DFT results

At the r2SCAN meta-GGA level, monoclinic In3Ga2AlP6 in Pm shows a theoretical direct gap Eg,dir of 1.578 eV.
At the DFT (PBEsol) level, orthorhombic Mg8SeTe7 in Fmm2 (-1.5% (100) biaxial strain) shows a theoretical direct gap Eg,dir of 2.226 eV.
At the DFT (PBEsol) level, hexagonal BaF2 in P6_3/mmc (at p = 12 GPa) shows a theoretical direct gap Eg,dir of 5.908 eV. In experiments on BaF2 (Fm-3m) at ambient pressure, the smallest direct gap is 11.0 eV (far-UV reflectance).
According to evGW0@r2SCAN, BiSbO2Se in Cmmm has a theoretical direct gap Eg,dir of 1.536 eV.
At the HSE06 hybrid DFT level, rhombohedral LuKO2 in R-3m shows a theoretical direct gap Eg,dir of 2.290 eV.
According to GW (G0W0 from HSE06), monoclinic PbSn4O9 in C2 has a theoretical direct gap Eg,dir of 4.980 eV.
According to GW (G0W0 from PBE), orthorhombic CaPb2Hf3O9 in Cmmm has a theoretical direct gap Eg,dir of 3.753 eV.
According to HSE06 hybrid DFT, hexagonal Sr9Te2SeC9 in P-62m has a theoretical direct gap Eg,dir of 2.159 eV.
At the r2SCAN+rVV10 level, monoclinic ZnInSiN3 in Cc shows a theoretical direct gap Eg,dir of 2.347 eV.
According to vdW-DF-C09, rhombohedral InGa6As7 in R3m (remark: doubtful: the gap is so narrow that the bands may be crossed or inverted) has a theoretical direct gap Eg,dir of 0.027 eV.
According to GW (G0W0 from PBE), ScGaAl2O6 in P-3m1 (+3% uniaxial strain along [0001]) has a theoretical direct gap Eg,dir of 5.413 eV.
According to HSE06 hybrid DFT, NaLiZnS2 in P3m1 (+1.5% biaxial strain in the (0001) plane, other dimensions held) has a theoretical direct gap Eg,dir of 2.901 eV and a hole eff. mass (directional harmonic avg.) of 0.758 m₀. Experimentally, unstrained NaLiZnS2 (alloy, P-3m1) has a band gap of 3.41 eV (UV-Vis transmission).
At the SCAN0 level, monoclinic Na2CN2 in C2/m shows a theoretical direct gap Eg,dir of 5.339 eV.
According to r2SCAN meta-GGA, tetragonal Pb3ZrTi2O9 in P4/mmm (at p = 3 GPa) has a theoretical direct gap Eg,dir of 1.986 eV.
At the HSE06 hybrid DFT level, tetragonal HfO2 in I4_1/amd (cell parameters taken from AmO2) shows a theoretical direct gap Eg,dir of 5.624 eV. Measurements on unstrained HfO2 (monoclinic, P21/c) find a smallest direct gap of 5.61 eV (powder, 300 K, diffuse reflectance).
At the GW (G0W0 from PBEsol) level, InGaAl8As4P6 in Pm (+1.5% biaxial strain in the (001) plane, other dimensions held) shows a theoretical direct gap Eg,dir of 1.972 eV.
At the r2SCAN+rVV10 level, monoclinic FeNb2S6 in Cm (uniaxially strained by -0.8% along [010]) shows a theoretical direct gap Eg,dir of 1.277 eV.
According to DD-r2SCANH, rhombohedral InAlO3 in R3c (-0.5% (0001) biaxial strain) has a theoretical direct gap Eg,dir of 5.440 eV.
According to r2SCAN meta-GGA, orthorhombic SnTe in Pnma (uniaxially strained by +0.5% along [010]) has a theoretical direct gap Eg,dir of 0.780 eV. In the lab, unstrained SnTe (rock salt, Fm-3m) shows a band gap of 0.18 eV.
At the r2SCANh level, Sb4Ta2O11 in P-1 (-1.5% biaxial strain in the (001) plane) shows a theoretical direct gap Eg,dir of 3.650 eV.
According to HSE06 hybrid DFT, rhombohedral Ca3In4O9 in R32 has a theoretical direct gap Eg,dir of 3.151 eV.
According to HSE06+D3(BJ), C6H8O2 in C2/c (at 8 GPa) has a theoretical direct gap Eg,dir of 3.299 eV.
At the PBE0@PBE level, trigonal MgHgCdS3 in P3m1 shows a theoretical direct gap Eg,dir of 2.378 eV.
According to DD-r2SCANH, InSc3STe5 in Cm has a theoretical direct gap Eg,dir of 1.329 eV.